DFT results

[LDA] RbBiGeS4 in P2_1/c: E_form = -0.7 eV/atom
[r2SCANh] orthorhombic BaZn2As2: E_form = -0.9 eV/atom
[r2SCAN0] 1T-NiTe2: E_form = -0.3 eV/atom [experimental value: formation enthalpy = -21 kcal/mol (298 K)]
[r2SCAN+D4] 6H-perovskite Ba3MgSb2O9: E_form = -2.6 eV/atom
[vdW-DF3-opt2] Tl2Te in C2/c: E_form = -0.3 eV/atom [experimental value: formation enthalpy = -0.278 eV/atom (298 K)]
[HSEsol] WOF4 in P-1 (remark: it relaxed far from the starting structure): E_form = -2.6 eV/atom [experimental value: WOF4 (C2/m): formation enthalpy = -1407 kJ/mol (298 K)]
[optB86b-vdW] LiSn2As2 in R-3m: E_form = -0.3 eV/atom
[r2SCAN, corrected for spin-orbit coupling] EuWO4 in I41/a: E_form = -2.9 eV/atom
[PBE+D3] zincblende ZnSe in F-43m: E_form = -0.7 eV/atom [experimental value: formation enthalpy = -163 kJ/mol, or -0.8447 eV/atom (298 K)]
[BLYP] Ba2BiFeS5 in Pnma: E_form = -1.3 eV/atom
[PBE] alpha-CaB4O7: E_form = -2.6 eV/atom [experimental value: formation enthalpy = -798.3 kcal/mol, or -2.885 eV/atom (298 K, crystalline)]
[PBEsol] Tl4PbTe3 in I4/mcm: E_form = -0.3 eV/atom
[PBE0] tetragonal Mo5Si3 in I4/mcm: E_form = -0.4 eV/atom [experimental value: formation enthalpy = -285 kJ/mol (298 K)]
[PBEsol] EuB6 in Pm-3m: E_form = -0.5 eV/atom
[OFR2] Cu2MgSiS4 in Pmn21: E_form = -0.7 eV/atom
[revTPSS] BaLa2In2Se7 in Pbam: E_form = -1.5 eV/atom
[BEEF-vdW] PdH in Fm-3m: E_form = 0.1 eV/atom
[vdW-DF3-opt2] RbCuZrSe3 in Cmcm: E_form = -1.2 eV/atom
[PBE0] Cs2Cd3Te4 in Ibam: E_form = -0.9 eV/atom
[r2SCAN+D3] BaGa4Se7 in Pc: E_form = -1.0 eV/atom
[MS2] Sc2Al in P63/mmc: E_form = -0.4 eV/atom
[HSE06+D3] rock-salt PbSe in Fm-3m: E_form = -0.6 eV/atom [experimental value: formation enthalpy = -99.26 kJ/mol (powder, oxide-melt solution calorimetry)]
[B3LYP] BaTm2ZnO5 in Pnma: E_form = -3.2 eV/atom
[LDA] α-GeSe in Pnma: E_form = -0.2 eV/atom [experimental value: formation enthalpy = -50.3 kJ/mol (298.15 K, fluorine combustion calorimetry)]
[r2SCAN+D3] Heusler Pd2ZrIn: E_form = -0.8 eV/atom
[MS2] CsCl-type YMg: E_form = -0.1 eV/atom [experimental value: formation enthalpy = -25.2 kJ/mol (powder)]
[r2SCANh] GaNb4S8 in F-43m: E_form = -1.2 eV/atom
[optB86b-vdW] trirutile CoSb2O6: E_form = -1.4 eV/atom
[SCAN] cyanospinel K2Cd(CN)4: E_form = -0.1 eV/atom
[optB88-vdW] Tl3AsSe3 in R3m: E_form = -0.3 eV/atom
[PBEsol] UAs2 in P4/nmm: E_form = -0.6 eV/atom [experimental value: formation enthalpy = -251 kJ/mol, or -0.8671 eV/atom (298 K)]
[PBE] CaTiSiO5 in C2/c: E_form = -3.0 eV/atom [experimental value: CaTiSiO5 (sphene): formation enthalpy = -2603.3 kJ/mol (298 K)]